First-principles data

1. Pd2Al in Pnma: optB88-vdW lattice parameter along the a axis 5.498 Å, b-axis lattice constant 4.086 Å, c-axis lattice parameter 7.854 Å
2. rock-salt EuSe: PBE0 mean atomic volume 30.0 Å3/atom [measured: volume = 29.66 Å³/atom (diffraction)]
3. xenotime TbPO$_4$: rev-vdW-DF2 formation energy -3.17 eV atom⁻¹ [measured: formation enthalpy = -1969 kJ/mol (powder, 298.15 K, oxide-melt solution calorimetry)]
4. CsSbS$_2$ in P2$_1$/c, No. 14: rev-vdW-DF2 lattice parameter along the a axis 7.557 Å, b-axis lattice constant 9.747 Å, c-axis lattice parameter 7.169 Å, β angle 102.38 deg [measured: a = 7.715, c = 7.059 Å (structure determination, on the paper's own axes)]
5. LiClO$_4$ in Pnma, No. 62: r2SCAN b-axis lattice constant 6.786 Å, c-axis lattice parameter 4.831 Å [measured: a = 8.657, b = 6.913, c = 4.832 Å (diffraction, on the paper's own axes)]
6. ZnS$_2$ in Pa-3, No. 205, on the r2SCAN structure: DD-RSH-CAM with spin-orbit coupling calculated direct band gap 3.17 eV
7. euclase (BeAlSiO$_4$(OH)): r2SCAN static dielectric constant κ 6.5 [measured: static permittivity = 6.64 (a mean over directions, by parallel-plate capacitance, on a single crystal)]
8. W10O29 in P2/m: PBE+D3 (remark: D3 may have made this false) W spin moment 0.00 Bohr magnetons
9. full-Heusler Ru$_2$HfSn: optB88-vdW lattice parameter along the a axis 6.438 Å
10. T′-Nd$_2$CuO$_4$: revTPSS formation energy -2.59 eV atom⁻¹
11. rutile (TiO$_2$), on the r2SCAN structure: HSE06 with spin-orbit coupling calculated bandgap energy 3.38 eV [measured: band gap = 2.9 eV (rutile, indirect)]
12. Ca$_2$Ge in Pnma, No. 62, on the r2SCAN structure: DD-RSH-CAM with spin-orbit coupling calculated direct band gap 0.68 eV